At the MACE-MPA-0 (machine-learned potential) level, TiVO4 (titanium vanadium oxide) [I41md] (ε_biax = +2.25% in the (001) plane) shows an energy difference ΔE with respect to the unstrained lattice of 6.029 meV atom⁻¹ and a mean in-plane stress σ∥ (positive = tensile) of 4.502 GPa.
At the r²SCAN level, TaNb2W3C5 (tantalum niobium tungsten carbide) [Cm] (+2% biaxial strain in (010), no Poisson relaxation) shows an average nearest-neighbour interatomic distance of 2.122 Å, a min. C–1NN distance of 2.056 Å and a largest C–ligand distance in the first coordination shell of 2.325 Å.
According to r²SCAN, Cd2C (cadmium carbide) [Fm-3m] has an average volume per atom of 16.6 Å³/atom.
According to PBEsol0, double perovskite Ba2ScNbO6 has a theoretical smallest valence-to-conduction band gap at the same k-point of 4.967 eV.
According to EDIP (force field), Si-III (ε_biax = -1.5% in the (001) plane) has an average volume per atom of 18.6 Å³/atom. Measurements on unstrained Si (Ia-3) find a volume of 18.26 Å³/atom (diffraction).
At the GGA-PBEsol level, LiZn3SbO6 [R-3c] shows a me* of 0.24 m_e.
According to GGA-PBE, hexagonal LaCl3 [P63/m] (-2.4% biaxial strain in the (0001) plane, other dimensions held) has an energy difference ΔE with respect to the unstrained lattice of 6.689 meV atom⁻¹ and a mean in-plane stress σ∥ (positive = tensile) of -1.730 GPa.
According to GGA-PBEsol, Mn2HfTiO6 (manganese hafnium titanium oxide) [R3] has a highest spin moment of any atom of 4.923 Bohr magnetons.